Computed values

Task: estimate the GLLB-SC result for lithium tantalate (space group Pnma).
Answer: calculated electronic band gap 5.2 eV
In the lab, LiTaO3 (R3c) shows a band gap of 4.7 eV.

Task: estimate the LDA result for GaAl3As3Sb (space group R3m) (remark: doubtful: the gap is so narrow that the bands may be inverted).
Answer: hole effective mass (harmonic mean over directions) 0.203 m0

Q: What does HSE06@PBE give for Ga$_4$As$_3$P (space group Cm)?
A: The calculated electronic band gap is 1.5 eV.
When Ga4As3P (alloy, F-43m) is measured, the band gap is 1.72 eV (film, photoluminescence).

Task: estimate the PET-OMat-S (machine-learned potential) result for InGaN2 (space group P3m1) (+2% biaxial strain in the (0001) plane, other dimensions held).
Answer: softest optical mode frequency at q = 0 (negative if unstable) 111.4 cm^-1

Q: What does PET-MAD-S 1.6 (machine-learned potential) give for PtSi (space group Fm-3m)?
A: The formation energy per atom is -0.3 eV per atom.
When PtSi (Pnma) is measured, the formation enthalpy is -120 kJ/mol (298.15 K).

Task: estimate the GGA-PBEsol result for CoHgOSe (space group P3m1) (remark: not the ground state; doubtful).
Answer: density 8.692 g cm⁻³

Q: What does GGA-PBE give for rock salt tin telluride (at 1.5 GPa)?
A: The V/N is 32 A^3/atom.
Measurements on SnTe (Fm-3m) at ambient pressure find a volume of 31.11 Å³/atom (diffraction).

Task: estimate the HSE06@PBE result for ZnCdGe$_2$O$_6$ (space group R3).
Answer: calculated electronic band gap 3.7 eV

Task: estimate the GGA-PBE result for IrRu$_5$ (space group P$\bar{6}$m2).
Answer: V/N 14 A^3/atom

Q: What does EAM (force field) give for Cu$_2$Co (space group C2/m)?
A: The V/N is 12 A^3/atom.

Task: estimate the PBE+D3(BJ) result for 1T-PtSe2 (space group P-3m1) (+1% biaxial strain in the (0001) plane).
Answer: length of lattice vector a 3.809 Å, c 4.753 Å, density 9.813 g cm⁻³, mean NN distance 2.534 Å, shortest bond length from Pt to its first coordination sphere 2.534 Å and d$_{max}$ from Pt to its first coordination shell 2.534 Å
In experiments on unstrained PtSe2 (1T, P-3m1), a = 3.728, c = 5.081 Å. In experiments on unstrained PtSe2 (P-3m1), the density is 9.53 g/cm³.

Q: What does GGA-PBE give for SiGe (space group Pmma) (-2.4% biaxial strain in the (100) plane)?
A: The softest optical mode frequency at q = 0 (negative if unstable) is 90.94 cm^-1.